Sc3P [Pnma] was studied in r2SCAN+rVV10, where its formation energy equals -0.9 eV atom⁻¹.
Within Boltzmann equation in r2SCAN+rVV10, pyrite-type MgTe2 [Pa-3] is found to have a r2SCAN BTE coherent share of κ_lat at 300 K of 2.00 %, a lattice thermal conductivity anisotropy ratio κ_max/κ_min at 300 K (BTE, r2SCAN) of 1.00, a lattice contribution to the thermal conductivity along the least conducting axis at 300 K, calculated by solving the BTE with the r²SCAN functional of 4.39 W/(m K), an average frequency-normalised phonon linewidth at 300 K (Boltzmann transport, r2SCAN) of 1.40 % and an isotropically averaged lattice contribution to the thermal conductivity at 300 K (vdW-corrected r2SCAN) of 4.4 W/(m K).
Within r²SCAN, TbFe6Ga6 [Immm] (remark: 4f moments left out) is found to have a largest site-resolved magnetic moment of 2.46 μB, a magnetization of 0.83 T, an absolute spin polarisation at the Fermi level of 45 % and a lowest energy among non-FM spin configurations, referenced to FM of 8 meV per magnetic atom.
Pr3Mg4Tl4 [Immm] was studied in r²SCAN, where its formation energy equals -0.4 eV atom⁻¹.
Within GGA-PBEsol, Co3Ni8 [C2/m] is found to have a formation energy of 0.0 eV atom⁻¹.
Within r2SCAN+rVV10, the (11-23) surface of Fe12As5 [R32] is found to have an E_surf of 1.3 J/m2.
In experiments on CuAlS2 (I-42d), the band gap is 3.49 eV (300 K, optical). Within HSE06+D3, chalcopyrite CuAlS2 [I-42d] is found to have a computed energy band gap of 3.1 eV.
ordered BeTe0.6Se0.4 [C2] was studied in r²SCAN, where its net spin moment equals 0.0 μ_B/atom.
A (114)-oriented surface of YAuIn2 [I4/mmm] was studied in r²SCAN, where its E_surf equals 0.9 J/m2.
Within r²SCAN, PaRhAl5 [P4/mmm] is found to have an incompressibility of 116 GPa.
Within r2SCAN+rVV10, NaNdBr4 [P-1] (remark: 4f moments left out) is found to have a net spin moment of 0.0 μ_B/atom.
Within HSE, ZnGaAlO4 [Imma] is found to have a computed smallest valence-to-conduction band separation at the same k-point of 5.16 eV.
LiVF3 [R3c] (temperature: 300) was studied in Boltzmann equation in r2SCAN+U, where its r2SCAN+U BTE mode-averaged phonon linewidth normalized by frequency at 300 K equals 3.98 % and its coherence fraction κ_C/κ_L at 300 K (r2SCAN+U, BTE) equals 17.44 %.
A (001)-oriented surface of Cs4P2Se9 [C2/c] was studied in r2SCAN+rVV10, where its E_surf equals 0.2 J/m2.
Mg2CdTe3 [Imm2] was studied in r2SCAN+rVV10, where its shear modulus G equals 13 GPa and its Young's modulus equals 36 GPa.
Within r2SCAN, for the best-conducting or the mean polarisation, ScRu2B3 [Cmcm] (remark: above a zero of ε1 at 0.46 eV that is too damped to count) is found to have a lowest plasmon energy (best-conducting or mean polarization) of 23.84 eV.
Within r²SCAN, Mn5Ga6 [C2/m] (no spin) is found to have a mean atomic volume of 13 Å³ per atom.
Within Boltzmann equation in r2SCAN, Gd3YV4O16 [C222] (remark: without scattering by spins) is found to have a lattice thermal conductivity anisotropy ratio κ_max/κ_min at 300 K (BTE, r2SCAN) of 1.24, a lattice contribution to the thermal conductivity along the least conducting axis at 300 K, calculated by solving the BTE with the r²SCAN functional of 5.95 W/(m K) and a directionally averaged lattice contribution to the thermal conductivity at 300 K (DFT, r2SCAN) of 6.5 W/(m K).
Within r²SCAN, ErFeC2 [Amm2] (remark: 4f moments left out) is found to have a largest site-resolved magnetic moment of 1.63 μB, a magnetization of 0.00 T, an absolute spin polarisation at the Fermi level of 0.00 % and a lowest energy among non-FM spin configurations, referenced to FM of -6 meV per magnetic atom.
Within r²SCAN, Cu2Ga2Te3Se [C2] is found to have an incompressibility of 58 GPa.
Within r2SCAN+rVV10, VSiO3 [C2/c] is found to have a mean atomic volume of 10 Å³ per atom.
ZrS5 [Cmcm] was studied in rev-vdW-DF2, where its mean atomic volume equals 22 Å³ per atom.
Pd2Ga [Pnma] was studied in r²SCAN, where its incompressibility equals 166 GPa.
Ca2ZrTiSi2O10 [P-1] was studied in r²SCAN, where its incompressibility equals 126 GPa.